Calculated properties

Q: What does DFT-PBE give for Fe₂Co₂Ni (space group C2/m) (under 2.5 GPa)?
A: The lattice constant a is 8.252 Å, the unit-cell parameter b is 2.483 Å, the c-axis length is 6.128 Å, the density is 8.606 g/cm^3, the ⟨dNN⟩ is 2.459 Å and the distance from nickel to the closest atom in its first coordination shell is 2.474 Å.

Q: What does PET-MAD-S 1.6 (machine-learned potential) give for AuIn₂Sn₂Sb (space group R3m) (ε_biax = +2.4% in the (0001) plane, all other strains zero)?
A: The elastic strain energy is 8.138 meV per atom and the mean in-plane stress σ∥ (positive = tensile) is 1.861 GPa.

Task: estimate the optB88-vdW result for BaSnO2 (space group P4mm) (remark: without LO-TO splitting).
Answer: highest phonon wavenumber at q = 0 (without LO–TO splitting) 297 1/cm

Task: estimate the PBE0@PBE result for HfSiO4 (space group P21/c).
Answer: theoretical band gap Eg 5.8 eV
In the lab, HfSiO4 (amorphous) shows a band gap of 6.0 eV.

Task: estimate the AM05 result for CoAgCu₂ (space group Pmm2).
Answer: V/N 13 Å^3/atom

Q: What does DFT-PBE give for YSc₄AlN₆ (space group C2)?
A: The ⟨d⟩ from the Al site to its 6 NNs is 2.207 Å.

Task: estimate the DFT-PBEsol result for TiSiC2 (space group R3m).
Answer: theoretical smallest valence-to-conduction band gap at the same k-point 1.355 eV

Task: estimate the PBE+D3(BJ) result for W3TaS7Se (space group P3m1).
Answer: density 7.970 g/cm^3, ⟨dNN⟩ 2.433 Å, lattice constant a 3.206 Å, c-axis length 24.24 Å and ⟨d⟩ from the Ta site to its 6 NNs 2.447 Å

Q: What does PET-OMat-S (machine-learned potential) give for rock-salt germanium monosulfide (space group Fm3̄m) (remark: doubtful: it includes the strain energy of another functional's geometry)?
A: The ΔHf is -0.2 eV/atom.
When GeS (orthorhombic, Pnma) is measured, the formation enthalpy is -69 kJ/mol.

Q: What does HSE06@PBE give for In5Al3N8 (space group C2/m) (+1% biaxial strain in the (010) plane, other dimensions held)?
A: The theoretical smallest valence-to-conduction band gap at the same k-point is 2.116 eV.

Q: What does HSE06@PBE give for a sheet of Sn2SbPCl2 (remark: doubtful)?
A: The EA is 4.0 eV.

Task: estimate the CHGNet 0.3.0 (machine-learned potential) result for CdZn3S2Te2 (space group P-4m2) (+0.8% biaxial strain in the (001) plane) (remark: doubtful: it relaxed to a cell whose proportions differ from the given one's by over 8%).
Answer: elastic strain energy 0.287 meV per atom and mean in-plane stress σ∥ (positive = tensile) 0.220 GPa

Q: What does DFT-PBE give for Co4B3 (space group C2/c) (+3% biaxial strain in the (100) plane)?
A: The net spin moment is 0.2 Bohr magnetons per atom.

Task: estimate the MACE-MPA-0 (machine-learned potential) result for FeIr₆Au (space group P4/mmm) (remark: without LO-TO splitting).
Answer: highest phonon wavenumber at q = 0 (without LO–TO splitting) 195 1/cm

Task: estimate the MACE-MPA-0 (machine-learned potential) result for Ag₃Zn₃Sn₂ (space group Pm) (+1% (010) biaxial strain).
Answer: V/N 20 Å^3/atom

Task: estimate the DFT-r2SCAN result for Ag₃SBr (silver sulfide bromide) (space group R3) (constrained to the Ag₃SI lattice).
Answer: effective mass of electrons 0.21 mₑ

Q: What does PET-OMat-S (machine-learned potential) give for Si₃Ge₅ (space group Cm) (+1.5% (001) biaxial strain)?
A: The elastic strain energy is 4.530 meV per atom and the mean in-plane stress σ∥ (positive = tensile) is 2.086 GPa.

Q: What does DFT-PBE give for α-BaSnP₂O₈?
A: The lowest optical phonon frequency at Γ (imaginary shown as negative) is 37.50 1/cm, the relative permittivity εr (electronic contribution, averaged over directions) is 2.929 and the n∞ (orientational average) is 1.712.

Q: What does DFT-PBEsol give for WCu2Al (space group Fm-3m)?
A: The average Fermi velocity is 2.600 10⁵ m/s and the electron spin polarization in an energy window around EF is 7.69 %.

Q: What does DFT-PBE give for In₃AlO₆ (space group R3)?
A: The elastic stiffness constant C33 is 229.2 GPa, the elastic stiffness constant C44 is 65.63 GPa, the ν_VRH is 0.307, the polycrystalline P-wave velocity is 6.328 km s⁻¹, the speed of sound (shear waves, polycrystal) is 3.339 km s⁻¹ and the θD^el is 485.9 K.

Q: What does DFT-PBE give for InGa2As3 (space group Imm2) (+1.5% uniaxial strain along [001])?
A: The distance from In to its farthest first-shell neighbor is 2.679 Å and the average strain perpendicular to the loading direction is -0.459 %.

Task: estimate the DFT-PBE result for Zn₂AsI (space group P6̄m2).
Answer: theoretical band gap Eg 0.0 eV

Q: What does DFT-PBEsol give for PbSiGe2 (space group P-4m2)?
A: The lattice constant a is 4.150 Å, the c-axis length is 24.02 Å, the density is 6.110 g/cm^3, the ⟨dNN⟩ is 2.521 Å, the distance from germanium to the closest atom in its first coordination shell is 2.446 Å and the distance from Ge to its farthest first-shell neighbor is 2.690 Å.

Task: estimate the PET-OMAD-S (machine-learned potential) result for rock-salt titanium nitride (+2% (001) biaxial strain).
Answer: V/N 10 Å^3/atom
Experiment gives unstrained TiN (Fm-3m) a volume of 9.51 Å³/atom (diffraction).

Task: estimate the DFT-PBEsol result for SiGe₅N₈ (space group Pm).
Answer: theoretical band gap Eg 2.5 eV

Q: What does DFT-PBE give for Ge₂N₂O (space group Cmc2₁) (-1% (010) biaxial strain)?
A: The direction-averaged hole mass mh (harmonic mean) is 1.492 mₑ, the elastic strain energy is 2.208 meV per atom and the mean in-plane stress σ∥ (positive = tensile) is -2.148 GPa.

Q: What does DFT-PBE give for zinc-blende SiGe?
A: The theoretical band gap Eg is 0.6 eV.
Measurements on Si0.5Ge0.5 (alloy, amorphous) find an optical gap of 1.43 eV (film, hydrogenated a-Si,Ge:H, about 50 at.% Ge, magnetron sputtered, Tauc plot).

Q: What does DFT-PBE give for HfTiS₄ (space group Cmmm) (+3% (001) biaxial strain)?
A: The V/N is 22 Å^3/atom.

Q: What does DFT-r2SCAN give for beta-NaS (space group P63/mmc)?
A: The V/N is 22 Å^3/atom.
Experiment gives NaS (R-3m) a volume of 26.23 Å³/atom (diffraction).

Task: estimate the DFT-PBEsol result for Hf₄CN₃ (space group Cmmm).
Answer: density of states within about 0.2 eV of the Fermi energy 0.250 states/eV per atom

Task: estimate the HSE06@PBE result for Li₄SrSe₂Br₂ (space group P4/mmm).
Answer: theoretical band gap Eg 3.7 eV

Q: What does rev-vdW-DF2 give for WTe₂ (tungsten ditelluride) (space group Pmn2₁)?
A: The V/N is 26 Å^3/atom.